Simulation summary

vdW-DF-cx predicts that Si substituting for Ge in TiRuGe (P4/nmm) (1 in 8) has a DOS within ~0.4 eV of E_F of 0.566 states/eV per atom.

MEAM (force field) predicts that L12 Cu3Pt has a mean atomic volume of 12.7 Å³/atom.

PBE+D3(BJ) gives a freestanding sheet of 1T-PtSe2 (#164) (3-layer) (remark: doubtful) a DOS within ~0.2 eV of E_F of 0.179 states/eV per atom.

EAM (force field) predicts that the (110) surface of B2 CoFe (Pm-3m) (6.0 Å film) has a γ_surf of 1.76 J m-2.

HSE06@PBE gives the (010) surface plane of ordered In0.5Ga0.5N (#26) (5.9 Å slab) a calculated energy gap of 1.74 eV. Experiment gives In0.5Ga0.5N (alloy, wurtzite, P63mc) a band gap of 1.75 eV (film, 295 K, optical absorption).

rev-vdW-DF2 predicts that a neutral O interstitial in SnPt2Se6 (P-3m1) (36-atom cell, from the pure elements) has a defect formation energy of -0.55 eV.

PBEsol predicts that a neutral Mo-site vacancy in a sheet of MoS2 (simulation box of 36 atoms) has an IP of 5.70 eV.

r²SCAN gives neutral antisite Sb on the S sublattice (next to 1 Bi and 2 Sb) in a sheet of BiSbS3 (simulation box of 20 atoms) (remark: doubtful) an electron work function of 6.02 eV.